Calculated properties

compound; space group; system; theory; remark; result; expt.
cubic diamond (C); -; under biaxial strain of +1.2% in the (001) plane; LCBOP (force field); -; "strain energy per atom 5.725 meV atom⁻¹; ⟨σ∥⟩ (tension positive) 13.10 GPa"; -
SnGe; No. 216; -; PBEsol+SOC; -; volume 28.8 A^3/atom; -
SnSi3C4; No. 156; under biaxial strain of +1.5% in the (0001) plane; PBE; -; "lowest zone-center optical phonon frequency (negative if imaginary) 115.2 cm⁻¹; mean high-frequency relative permittivity 7.882"; -
Sn2GeSiO8; No. 6; -; HSE06@PBE; -; calculated band-gap energy 3.34 eV; -
Ga3In3PAs5; No. 25; -; PET-OMat-S (machine-learned potential); -; Debye temperature (elastic) 272.3 K; -
GaInS2; No. 187; -; MACE-MPA-0+D3(BJ) (machine-learned potential); -; volume 24.1 A^3/atom; -
Fe2PrGe2; No. 139; under +3.38% shear between [100] and [001]; PBEsol; doubtful; net magnetization 0.31 μB/atom; unstrained Fe2PrGe2 (I4/mmm): saturation moment per atom = 0.6 μB (in a saturating field, along c, 2 K, SQUID magnetisation at 55 kOe)
Ruddlesden–Popper Nb2SrLi2O7; No. 63; under biaxial strain of +0.75% in the (001) plane; PET-OMat-S (machine-learned potential); -; "strain energy per atom 0.955 meV atom⁻¹; ⟨σ∥⟩ (tension positive) 1.577 GPa"; -
KLaSn2O6; P4/mmm; -1% uniaxial strain along [001]; PBE+D3; doubtful; direction-averaged hole mass mh (harmonic mean) 2.250 m0; -
MoTe4Br; -; sheet, +2% uniaxial strain in its plane, at right angles to a shortest lattice vector; HSE06@PBE; -; E_vac − E_CBM 3.75 eV; -
NbSiCSn; P3m1; -; PET-MAD-S 1.6 (machine-learned potential); -; lowest zone-center optical phonon frequency (negative if imaginary) 64.74 cm⁻¹; -
NiPdPt2Fe2; No. 8; -; LDA; -; formation enthalpy -0.09 eV atom⁻¹; -